Computed values

[PET-OMat-S (machine-learned potential)] MoFePt2 (P4/mmm): bulk modulus = 213 GPa
[DFT (PBEsol)] Ti2GaN (P63/mmc): mean atomic volume = 12.7 Å³/atom
[hybrid DFT (HSE06)] gallium (Ga) (Cmcm, no. 63): calculated VBM–CBM gap = 0.00 eV; vs experimental value: Ga (Cmce): band gap 0 eV (a metal, no gap)
[DFT (r2SCAN)] HfSiC2 (Pmc21, no. 26): mean atomic volume = 12.7 Å³/atom
[DFT (r2SCAN)] Co2ZrSi2 (I4/mmm, no. 139): density of states within about 0.4 eV of the Fermi energy = 0.498 states/eV per atom
[DFT (r2SCAN)] Os8AlGa (P4/m, no. 83), (1+1) SL: formation energy = 0.14 eV/atom
[vdW-DF3-opt2] silicon phosphide (SiP), 2D form, two monolayers stacked with a 180° twist, phosphorus over hollow sites: EA = 4.72 eV
[r²SCAN+rVV10] TiMoS2TeSe (P3m1), 2 + 2 superlattice: formation energy = -0.96 eV/atom
[DFT (PBEsol)] Mn6CoNi (P-6m2, no. 187), (1+1) SL: formation energy = -0.03 eV/atom
[DFT (LDA)] Zr4Mn (I4/m, no. 87): density of states within about 0.4 eV of the Fermi energy = 1.194 states/eV per atom
[PET-OMat-S (machine-learned potential)] Ga2SSe2 (I41md, no. 109): C44 = 16.06 GPa, Poisson's ratio (Hill) = 0.236, longitudinal wave speed c_L in a polycrystal = 3.595 km s⁻¹, transverse elastic wave velocity in the polycrystal = 2.114 km s⁻¹, Debye temperature from elastic constants = 227.5 K
[r²SCAN+rVV10] ZrTiAl6 (P4/nmm, no. 129), (2+2) SL: calculated VBM–CBM gap = 0.00 eV
[DFT (PBEsol)] Au2NiRhO4 (R-3m, no. 166), (2+2) SL: magnetic moment = 0.11 Bohr magnetons per atom
[DFT (r2SCAN)] Sn2MoWO8 (Imm2, no. 44), (1+1) SL: magnetic moment = 0.33 Bohr magnetons per atom
[DFT (r2SCAN)] W3Au (Pm-3n, no. 223): density of states within about 0.4 eV of the Fermi energy = 0.641 states/eV per atom
[vdW-DF-cx] V2RuPt (Pmmm, no. 47), (2+2) SL (remark: doubtful: it includes the strain energy of another functional's geometry): formation energy = -0.35 eV/atom
[BLYP] tetragonal strontium molybdate: calculated VBM–CBM gap = 3.73 eV
[DFT (PBEsol)] Mg2Ag2AsP (P4mm, no. 99), (1+1) SL: calculated VBM–CBM gap = 0.00 eV
[EAM (force field)] AlAg (P-6m2, no. 187), (3+3) SL: G_Hill = 26.81 GPa, E_VRH = 73.36 GPa, Poisson's ratio (Hill) = 0.368, longitudinal wave speed c_L in a polycrystal = 4.421 km s⁻¹, transverse elastic wave velocity in the polycrystal = 2.019 km s⁻¹, Debye temperature from elastic constants = 263.4 K
[DFT (LDA)] Ta2AsP (Pmm2, no. 25), (4+4) SL (remark: doubtful: it includes the strain energy of another functional's geometry): formation energy = -0.78 eV/atom
[DFT (PBEsol)] MnFeCo2Ge2 (P21/c, no. 14), (2+2) SL: density of states within about 0.4 eV of the Fermi energy = 0.798 states/eV per atom, electron spin polarization in an energy window around E_F = -38.29 %, highest spin magnetic moment among all atomic sites = 3.015 μB
[PBEsol+DMFT] FePdNi2 (P4/mmm, no. 123): maximum long-time d-shell magnetic moment in the paramagnetic phase = 2.716 μB, largest instantaneous d-shell moment m_inst = 2.879 μB
[r²SCAN+D4] Ag2InGaO4 (P2/m, no. 10), (1+1) SL: electron band mass = 0.32 m_0
[DFT (LDA)] ScTaN2 (R3m, no. 160): density of states within about 0.4 eV of the Fermi energy = 0.103 states/eV per atom
[hybrid DFT (HSE06)] KAlSb (C2/m, no. 12): ρ_calc = 3.146 g/cm3, average nearest-neighbor distance ⟨d_NN⟩ = 2.936 angstrom, lattice parameter along the a axis = 11.10 angstrom, unit-cell parameter b = 4.452 angstrom, c = 8.133 angstrom, β angle of the conventional unit cell = 99.17 deg
[SG4] chalcopyrite MgGeSb2: calculated VBM–CBM gap = 0.33 eV
[EAM (force field)] tungsten (W): G_Hill = 158.5 GPa, E_VRH = 405.9 GPa, C11 = 514.8 GPa, C12 = 204.8 GPa, C44 = 160.9 GPa, Poisson's ratio (Hill) = 0.280; vs experimental value: shear modulus 162.4 GPa (polycrystal, ultrasonic interferometry with X-ray diffraction), Young's modulus 407 GPa (bcc, 298 K), C11 501 GPa (bcc, single crystal, 298 K), C12 205 GPa (cubic, single crystal, 298 K, adiabatic), C44 152 GPa (cubic, single crystal), Poisson's ratio 0.28 (wire)
[DFT (PBEsol)] Ni6CuAu (P2/c), 2 + 2 superlattice (remark: doubtful: differences from other cells or methods may come from unequal k-meshes, smearings or other settings): magnetic moment = 0.39 Bohr magnetons per atom
[DFT (r2SCAN)] CrV2C (Cmcm, no. 63): density of states within about 0.4 eV of the Fermi energy = 0.636 states/eV per atom
[PET-OMat-S (machine-learned potential)] NbFeNi2 (P4/mmm, no. 123): G_Hill = 96.65 GPa, E_VRH = 242.8 GPa, C11 = 229.5 GPa, C12 = 112.0 GPa, C13 = 132.0 GPa, C33 = 302.4 GPa
[r²SCAN+D3(BJ)-ATM] Au2InSn (P-3m1, no. 164), (2+2) SL: mean atomic volume = 22.2 Å³/atom
[PBEsol+DMFT] MoSi2-type Cr2Al: calculated VBM–CBM gap = 0.00 eV